Calculated properties

MgPd3Ni2 in P-3m1, #164
functional: r2SCAN+rVV10
density of states within about 0.2 eV of the Fermi energy: 0.742 states/eV per atom
spin polarisation near the Fermi level: -72.40 %
maximum local spin moment: 0.987 μB

V2PdN in R-3m, #166
functional: PET-OMat-S (machine-learned potential)
elastic stiffness c44: 70.09 GPa
Poisson's ratio ν_H in the Hill approximation: 0.301
polycrystalline longitudinal sound velocity: 6.354 km/s
v_t (polycrystal): 3.392 km/s
θ_D from elastic constants: 494.9 K

Mg7CdO8 in Cmmm, #65, on the lattice of Mg7ZnO8
functional: DD-r2SCANH
calculated E_g (direct): 7.261 eV

SrAl4S7 in C2/c, +1% uniaxial strain along [010]
functional: HSE
calculated bandgap: 3.83 eV

AuIrO2 in P63/mmc, on the lattice of AuAlO2
functional: HSE
mean nearest-neighbour distance: 1.981 angstrom
mean distance d_avg of the 6 nearest atoms from the Ir site: 1.979 angstrom

Rb2PbI4 in C2/m, #12
functional: r²SCAN
E_f: -1.45 eV per atom

chalcopyrite silver selenogallate
functional: HSE
calculated E_g (direct): 1.419 eV
observed: band gap = 1.8 eV (powder, optical band gap)

Au6Ag in P4/mmm, #123
functional: r²SCAN
room-temperature resistivity: 5.5 μΩ cm